First-principles data

Q: What does r2SCAN give for Ag$_{16}$Hg$_{8}$Ge$_{7}$WS$_{32}$ [P1, no. 1] (remark: the magnetic order is undecided)?
A: The maximum on-site magnetic moment is 0.82 Bohr magnetons, the spontaneous magnetization is 0.02 T and the energy gain of the FM state over the most stable alternative spin configuration is 0.0 meV per magnetic atom.

Task: estimate the r²SCAN+U result for Ca$_{5}$MnO$_{6}$ [C2/m, no. 12].
Answer: maximum on-site magnetic moment 4.35 Bohr magnetons, spontaneous magnetization 0.00 T and energy gain of the FM state over the most stable alternative spin configuration -2 meV per magnetic atom

Task: estimate the r2SCAN result for FePd3 [I4/mmm].
Answer: maximum on-site magnetic moment 3.53 Bohr magnetons, spontaneous magnetization 0.85 T, abs(P(E$_{F}$)) 33 % and energy gain of the FM state over the most stable alternative spin configuration 123 meV per magnetic atom
When FePd3 (Cu3Au type, Pm-3m) is measured, the ordered moment is 3.1 μB (for Fe, atomically ordered, neutron diffraction). When FePd3 (Pm-3m) is measured, the saturation moment per atom is 1.1 μB (magnetic induction).

Task: estimate the r²SCAN+U result for Sr15Ni16MoO48 [P1] (remark: the magnetic order is undecided).
Answer: maximum on-site magnetic moment 1.66 Bohr magnetons, spontaneous magnetization 0.05 T and energy gain of the FM state over the most stable alternative spin configuration 0.0 meV per magnetic atom

Q: What does PBEsol give for Hg4MnTe4Se [I-4]?
A: The maximum on-site magnetic moment is 3.98 Bohr magnetons, the spontaneous magnetization is 0.00 T, the abs(P(E$_{F}$)) is 0.00 % and the energy gain of the FM state over the most stable alternative spin configuration is -44 meV per magnetic atom.

Task: estimate the r²SCAN+U result for Ti$_{2}$VO$_{5}$ [Cc, no. 9].
Answer: maximum on-site magnetic moment 1.52 Bohr magnetons, spontaneous magnetization 0.00 T and energy gain of the FM state over the most stable alternative spin configuration -17.3 meV per magnetic atom

Q: What does r2SCAN give for Ni$_{13}$Pt$_{2}$ [P-1, no. 2]?
A: The maximum on-site magnetic moment is 0.92 Bohr magnetons, the spontaneous magnetization is 0.70 T, the abs(P(E$_{F}$)) is 69 % and the energy gain of the FM state over the most stable alternative spin configuration is 126 meV per magnetic atom.

Q: What does r2SCAN give for Sc$_{4}$PtTe [P2$_{1}$/m, no. 11] (remark: the magnetic order is undecided)?
A: The maximum on-site magnetic moment is 0.09 Bohr magnetons, the spontaneous magnetization is 0.03 T, the abs(P(E$_{F}$)) is 2 % and the energy gain of the FM state over the most stable alternative spin configuration is 1 meV per magnetic atom.